Zr₆Cu₇Zn₁₆ (Fm-3m)
functional: DFT-r2SCAN
electrons per atom (filled shells, Zr 4d): 3.5
band centre from the Fermi level (filled shells, Zr 4d): -1.71 eV
electrons per atom (filled shells, Cu 3d): 9.8
band centre from the Fermi level (filled shells, Cu 3d): -3.35 eV
electrons per atom (filled shells, Zn 3d): 10
band centre from the Fermi level (filled shells, Zn 3d): -7.47 eV

CoRh₆Pt₂ (C2/m)
functional: DFT-r2SCAN
sizes of spin moments (with spin-orbit coupling, Co): 2.27 μB
sizes of spin moments (with spin-orbit coupling, Rh): 0.32 μB

RbMnScS₃ (Cmcm)
functional: DFT-r2SCAN
electrons per atom (filled shells, Rb 4p): 6.0
band centre from the valence band top (filled shells, Rb 4p): -10.72 eV
electrons per atom (filled shells, Mn 3d): 5.4
band centre from the valence band top (filled shells, Mn 3d): -2.39 eV
electrons per atom (filled shells, Sc 3d): 1.6
electrons per atom (filled shells, S 3p): 5.0

ZnPdCl6 (P-31c)
functional: r2SCAN+rVV10
distance to the next valence band: 0.00 eV

C15 NbCr2 (Fd-3m)
functional: DFT-r2SCAN
remark: metallic, and in good metals electrons carry most of the heat
electronic thermal conductivity by Wiedemann Franz at 300 K: 13 W/(m K)
bulk over shear modulus: 3.83
longitudinal sound speed: 6.44 km/s
transverse sound speed: 2.83 km/s
mean sound speed: 3.20 km/s
Debye temperature: 397 K
minimum lattice thermal conductivity: 1.2 W/(m K)
experiment: mean speed of sound 3.695 km/s (from measured elastic moduli), Debye temperature 454 K

TbNiZn (P-62m)
functional: DFT-r2SCAN
wavelength (dip in reflectance): 540 nm
reflectance (dip in reflectance): 53 %

TiRhPdAu (Pmmm)
functional: DFT-r2SCAN
elastic constant (C44): 114 GPa
elastic constant (C55): 122 GPa
elastic constant (C66): 136 GPa

Rb₂PtS₂ (Immm)
functional: DFT-r2SCAN
r2SCAN gap without the coupling: 1.52 eV

Zn₆Ga₅ (C2/m)
functional: DFT-r2SCAN
states at the Fermi level: 0.28 per eV per atom

Cu₂AuF₈ (C2/m)
functional: r2SCAN+rVV10
calculated band gap: 0.06 eV

Y₂CuTe (Cmcm)
functional: r2SCAN+rVV10
nearest neighbours (Cu–Cu): 2.65 Å
nearest neighbours (Y–Cu): 2.91 Å
nearest neighbours (Y–Te): 3.08 Å

Ta4NiAs (I422)
functional: DFT-r2SCAN
resistivity times mean free path along worst axis: 27.2 ×10⁻¹⁶ Ω m²